| Crystal | Symmetry | Case | Theory | Remark | Result | experimental value |
|---|---|---|---|---|---|---|
| Na2S2O5 | P21/m | - | GGA-PBEsol | - | crystallographic density Dx 2.487 g/cm3; nearest-neighbor distance averaged over all atoms 1.696 Å; cell parameter a 6.390 Å; lattice parameter b 5.698 Å; length of lattice vector c 7.124 Å; angle β between the conventional lattice vectors a and c 101.9 ° | - |
| Zn₃Cu | #139 | - | r²SCAN | - | crystallographic density Dx 8.237 g/cm3; nearest-neighbor distance averaged over all atoms 2.628 Å; cell parameter a 3.717 Å; length of lattice vector c 7.580 Å; mean bond length between the Cu site and its 12 nearest neighbours 2.645 Å | - |
| KH₂I | #11 | - | r2SCAN+D3(BJ) | doubtful | crystallographic density Dx 2.491 g/cm3; nearest-neighbor distance averaged over all atoms 1.989 Å; length of lattice vector c 9.286 Å; angle β between the conventional lattice vectors a and c 96.34 °; mean bond length between the K site and its 2 nearest neighbours 3.054 Å | - |
| Pd₅CuTi₂ | #139 | - | r²SCAN | - | crystallographic density Dx 9.893 g/cm3; nearest-neighbor distance averaged over all atoms 2.721 Å; cell parameter a 5.547 Å; length of lattice vector c 7.542 Å; average distance from Pd to its 12 nearest neighbors 2.738 Å; average distance from Cu to its 12 nearest neighbors 2.738 Å | - |
| AuBi | Cmcm | - | GGA-PBEsol | - | crystallographic density Dx 13.25 g/cm3; nearest-neighbor distance averaged over all atoms 2.788 Å; cell parameter a 5.652 Å; length of lattice vector c 4.578 Å; mean bond length between the Bi site and its 5 nearest neighbours 2.939 Å | - |
| Bi₂MgO₆ | #12 | - | GGA-PBEsol | - | crystallographic density Dx 7.006 g/cm3; nearest-neighbor distance averaged over all atoms 2.011 Å; cell parameter a 10.77 Å; lattice parameter b 3.594 Å; length of lattice vector c 6.631 Å; angle β between the conventional lattice vectors a and c 96.37 ° | - |
| Y2Au2In | Cmmm | - | r²SCAN | - | crystallographic density Dx 9.672 g/cm3; nearest-neighbor distance averaged over all atoms 2.898 Å; cell parameter a 4.553 Å; lattice parameter b 14.51 Å; length of lattice vector c 3.569 Å; mean bond length between the In site and its 2 nearest neighbours 2.821 Å | - |
| GaIn₃Ca₂Te₈ | #6 | - | r²SCAN | - | crystallographic density Dx 5.260 g/cm3; nearest-neighbor distance averaged over all atoms 2.822 Å; cell parameter a 6.754 Å; lattice parameter b 11.63 Å; length of lattice vector c 6.831 Å; angle β between the conventional lattice vectors a and c 116.9 ° | - |
| Zn₆S₅Se | #157 | - | r²SCAN | - | crystallographic density Dx 4.351 g/cm3; nearest-neighbor distance averaged over all atoms 2.342 Å; cell parameter a 6.647 Å; length of lattice vector c 6.298 Å; mean bond length between the Zn site and its 4 nearest neighbours 2.355 Å | - |
| Ga₃RhY₂ | #8 | - | GGA-PBEsol | - | crystallographic density Dx 7.083 g/cm3; nearest-neighbor distance averaged over all atoms 2.678 Å; cell parameter a 10.25 Å; lattice parameter b 4.268 Å; length of lattice vector c 6.988 Å; angle β between the conventional lattice vectors a and c 131.3 ° | - |
| Ag₃CuBr₄ | #215 | - | HSE06 | - | crystallographic density Dx 5.044 g/cm3; nearest-neighbor distance averaged over all atoms 2.581 Å; cell parameter a 6.151 Å; average distance from Cu to its 4 nearest neighbors 2.494 Å; average distance from Ag to its 4 nearest neighbors 2.724 Å | - |
| Cu₄Pt | #87 | - | r²SCAN | - | crystallographic density Dx 12.10 g/cm3; nearest-neighbor distance averaged over all atoms 2.538 Å; cell parameter a 5.771 Å; length of lattice vector c 3.701 Å; mean bond length between the Pt site and its 12 nearest neighbours 2.603 Å | - |
| CuMg | #63 | - | GGA-PBEsol | - | crystallographic density Dx 4.659 g/cm3; nearest-neighbor distance averaged over all atoms 2.596 Å; cell parameter a 2.972 Å; lattice parameter b 10.11 Å; length of lattice vector c 4.167 Å; mean bond length between the Cu site and its 11 nearest neighbours 2.727 Å | - |
| Ca₂Ba₂SiGeS₈ | #6 | - | r²SCAN | - | crystallographic density Dx 3.333 g/cm3; nearest-neighbor distance averaged over all atoms 2.389 Å; cell parameter a 6.598 Å; lattice parameter b 6.732 Å; length of lattice vector c 8.388 Å; angle β between the conventional lattice vectors a and c 107.8 ° | - |
| Mg2Cu3Si | R-3m | - | r²SCAN | - | crystallographic density Dx 5.298 g/cm3; nearest-neighbor distance averaged over all atoms 2.558 Å; cell parameter a 4.979 Å; length of lattice vector c 11.71 Å; mean bond length between the Si site and its 6 nearest neighbours 2.424 Å | - |
| MgCsSbBr₆ | #149 | under an applied pressure of 1.5 GPa | r²SCAN | - | crystallographic density Dx 3.883 g/cm3; nearest-neighbor distance averaged over all atoms 2.764 Å; d_min(Sb–first shell) 2.798 Å; maximum first-shell bond length around antimony 2.798 Å; volumetric change -9.851 % | - |
| AlZr₂N | #166 | - | r²SCAN | - | crystallographic density Dx 5.652 g/cm3; nearest-neighbor distance averaged over all atoms 2.448 Å; cell parameter a 3.234 Å; length of lattice vector c 21.75 Å; mean bond length between the Al site and its 12 nearest neighbours 3.113 Å | - |
| Hg₃BeS₄ | #121 | - | HSE06 | - | crystallographic density Dx 6.871 g/cm3; nearest-neighbor distance averaged over all atoms 2.289 Å; cell parameter a 5.651 Å; length of lattice vector c 11.19 Å; mean first-shell distance ⟨R⟩ for the S site 2.128 Å | - |
| YRa₂PO₆ | #225 | - | GGA-PBEsol | - | crystallographic density Dx 8.388 g/cm3; nearest-neighbor distance averaged over all atoms 2.039 Å; cell parameter a 8.087 Å; mean bond length between the P site and its 6 nearest neighbours 1.767 Å | - |
| RhLaAsO | #129 | - | r²SCAN | - | crystallographic density Dx 7.572 g/cm3; nearest-neighbor distance averaged over all atoms 2.413 Å; cell parameter a 4.116 Å; length of lattice vector c 8.614 Å; mean bond length between the Rh site and its 4 nearest neighbours 2.443 Å | a = 4.123 Å |
| Hg₄CeSr₃ | #229 | - | GGA-PBEsol | - | crystallographic density Dx 8.646 g/cm3; nearest-neighbor distance averaged over all atoms 3.350 Å; cell parameter a 7.736 Å; average distance from Ce to its 8 nearest neighbors 3.350 Å; average distance from Sr to its 8 nearest neighbors 3.350 Å | - |
| In₂Zn₂ZrHf₃ | #107 | - | r²SCAN | - | crystallographic density Dx 10.43 g/cm3; nearest-neighbor distance averaged over all atoms 2.919 Å; cell parameter a 4.321 Å; length of lattice vector c 16.84 Å; average distance from Zr to its 12 nearest neighbors 3.037 Å; average distance from Hf to its 12 nearest neighbors 3.030 Å | - |
| TiMgSe₃ | #148 | - | r²SCAN | - | crystallographic density Dx 4.615 g/cm3; nearest-neighbor distance averaged over all atoms 2.568 Å; cell parameter a 6.535 Å; length of lattice vector c 18.04 Å; mean bond length between the Ti site and its 6 nearest neighbours 2.560 Å | - |
| Mg₃PCl₃ | #221 | - | r²SCAN | - | crystallographic density Dx 2.481 g/cm3; nearest-neighbor distance averaged over all atoms 2.601 Å; cell parameter a 5.201 Å; mean bond length between the Mg site and its 6 nearest neighbours 2.601 Å | - |
| Hg₂Ba | #74 | - | GGA-PBEsol | - | crystallographic density Dx 10.06 g/cm3; nearest-neighbor distance averaged over all atoms 3.142 Å; cell parameter a 5.132 Å; lattice parameter b 7.914 Å; length of lattice vector c 8.756 Å; mean bond length between the Hg site and its 4 nearest neighbours 3.029 Å | - |
| MgSn2 | C2/c | - | GGA-PBEsol | - | crystallographic density Dx 5.927 g/cm3; nearest-neighbor distance averaged over all atoms 3.106 Å; cell parameter a 9.364 Å; lattice parameter b 5.851 Å; length of lattice vector c 7.052 Å; angle β between the conventional lattice vectors a and c 130.6 ° | - |
| Li6NI3 | P-3m1 | - | HSE06 | - | crystallographic density Dx 3.681 g/cm3; nearest-neighbor distance averaged over all atoms 2.469 Å; cell parameter a 4.002 Å; length of lattice vector c 14.19 Å; mean bond length between the I site and its 6 nearest neighbours 2.894 Å | - |
| ZnSn₂PbTe₄ | #12 | - | r²SCAN | - | crystallographic density Dx 6.907 g/cm3; nearest-neighbor distance averaged over all atoms 3.041 Å; cell parameter a 14.63 Å; lattice parameter b 4.394 Å; length of lattice vector c 7.740 Å; angle β between the conventional lattice vectors a and c 99.68 ° | - |
| Co₁₀NbTi | #12 | - | r²SCAN | doubtful | crystallographic density Dx 8.729 g/cm3; nearest-neighbor distance averaged over all atoms 2.450 Å; cell parameter a 7.052 Å; lattice parameter b 7.148 Å; length of lattice vector c 5.785 Å; angle β between the conventional lattice vectors a and c 107.7 ° | - |
| Au₂NaKS₂ | #38 | - | r²SCAN | - | crystallographic density Dx 5.623 g/cm3; nearest-neighbor distance averaged over all atoms 2.563 Å; cell parameter a 6.580 Å; lattice parameter b 6.004 Å; length of lattice vector c 7.776 Å; mean bond length between the S site and its 2 nearest neighbours 2.320 Å | - |
| Ca₄Ba₂Se₅S | #5 | - | r²SCAN | - | crystallographic density Dx 4.074 g/cm3; nearest-neighbor distance averaged over all atoms 2.963 Å; cell parameter a 7.587 Å; lattice parameter b 13.06 Å; length of lattice vector c 7.585 Å; angle β between the conventional lattice vectors a and c 110.8 ° | - |
| V2Co2SiGe | P-4m2 | - | HSE06 | - | crystallographic density Dx 6.782 g/cm3; nearest-neighbor distance averaged over all atoms 2.330 Å; average distance from Ge to its 4 nearest neighbors 2.354 Å; average distance from Si to its 4 nearest neighbors 2.318 Å | - |